## BaCo2(PO4)2 (R-3)
r2SCAN+U results
volume: 12.2 Å³/atom
measured: volume = 12.15 Å³/atom (298 K, diffraction)